formula & space group & system & functional & remark & result & measured \\
\hline
CdI2-type VI$_2$ & - & +1.5% [1$\bar{1}$00] uniaxial strain & HSE06+D3 & - & maximum spin magnetic moment on a single atom 2.702 μB; E$_{strain}$ 1.192 meV/atom; σ$_{uniaxial}$ (tensile > 0) 0.757 GPa & - \\
Pb$_2$Fe$_2$OS$_2$F$_2$ & I4/mmm & (001)-plane biaxial strain: -3% & HISS & - & maximum spin magnetic moment on a single atom 3.450 μB; E$_{strain}$ 19.66 meV/atom; average of the two in-plane principal stresses (tension taken as positive) -6.520 GPa & - \\
pyrochlore Lu2V2O7 & Fd-3m & at 12 GPa & LDA+U & - & maximum spin magnetic moment on a single atom 0.997 μB & Lu2V2O7 (Fd-3m) at ambient pressure: ordered moment 0.95 μB (powder, for V, 5 K, SQUID saturation moment per V) \\
ordered MnS$_{0.5}$Te$_{0.5}$ & Pmn2$_1$ & under 1.5 GPa & PBEsol+SOC & - & maximum spin magnetic moment on a single atom 4.312 μB; maximum magnitude of the site-projected orbital moment 0.025 μB & - \\
Ba$_3$NiO$_4$ & R$\bar{3}$c & +1.2% [11$\bar{2}$0] uniaxial strain & hybrid DFT (HSE06) & - & maximum spin magnetic moment on a single atom 1.518 μB; E$_{strain}$ 0.779 meV/atom; σ$_{uniaxial}$ (tensile > 0) 1.103 GPa & - \\
Mn$_2$OSe & I$\bar{4}$2d & - & PBEsol+SOC & not the ground state & maximum spin magnetic moment on a single atom 4.360 μB; maximum magnitude of the site-projected orbital moment 0.006 μB & - \\
CuCd2As2O8 & P-1 & - & hybrid DFT (HSE06) & - & maximum spin magnetic moment on a single atom 0.766 μB & - \\
Cs$_2$PuCl$_6$ & P$\bar{3}$m1 & under biaxial strain of +2.4% in the (11$\bar{2}$0) plane, other dimensions fixed & PBE0 & - & maximum spin magnetic moment on a single atom 4.240 μB & - \\